Task: estimate the revPBE+D3 result for Na3As-type Rb$_{3}$Sb (-4.5% uniaxial strain along [1-100], other dimensions held) (remark: without LO-TO splitting).
Answer: top optical phonon 96 cm-1

Task: estimate the MACE-MPA-0 (machine-learned potential) result for TiMo3Al2C2 (space group P3m1) (remark: without LO-TO splitting).
Answer: top optical phonon 579 cm-1

Task: estimate the PBE result for CuCd$_{2}$GaS$_{4}$ (space group I-42m, no. 121) (-3.6% biaxial strain in the (100) plane, other dimensions held) (remark: without LO-TO splitting).
Answer: top optical phonon 345 cm-1

Q: What does LDA give for Hg8S3Se3Te2 (space group P3m1) (remark: without LO-TO splitting)?
A: The top optical phonon is 267 cm-1.

Q: What does MACE-MPA-0+D3(BJ) (machine-learned potential) give for HfGeO$_{4}$ (space group P2$_{1}$2$_{1}$2, no. 18) (remark: without LO-TO splitting)?
A: The top optical phonon is 756 cm-1.

Task: estimate the r2SCAN result for antiperovskite Fe$_{3}$AlC (remark: doubtful; without LO-TO splitting).
Answer: top optical phonon 668 cm-1

Q: What does PBE give for Cd$_{3}$ZnS$_{4}$ (space group P-43m, no. 215) (remark: without LO-TO splitting)?
A: The top optical phonon is 282 cm-1.

Q: What does PET-OMat-S (machine-learned potential) give for LiNiO$_{2}$ (space group P-4m2, no. 115) (remark: without LO-TO splitting)?
A: The top optical phonon is 653 cm-1.
In the lab, LiNiO2 (R-3m) shows a highest zone-centre phonon of 545 cm⁻¹ (powder, Raman scattering).

Q: What does GFN1-xTB (tight binding) give for cubic GaP (-1% uniaxial strain along [110]) (remark: without LO-TO splitting)?
A: The top optical phonon is 306 cm-1.
Experimentally, unstrained GaP (zinc blende, F-43m) has a highest zone-centre phonon of 367 cm⁻¹ (Raman spectroscopy).

Task: estimate the PET-OMat-S (machine-learned potential) result for PdNi$_{2}$ (space group P-3m1, no. 164) (remark: without LO-TO splitting).
Answer: top optical phonon 265 cm-1

Q: What does PBEsol give for Zn2SeS (space group P-4m2) (-1% biaxial strain in the (001) plane) (remark: without LO-TO splitting)?
A: The top optical phonon is 291 cm-1.

Q: What does MACE-MPA-0 (machine-learned potential) give for IrCuAl$_{4}$ (space group P4/mmm, no. 123) (remark: without LO-TO splitting)?
A: The top optical phonon is 350 cm-1.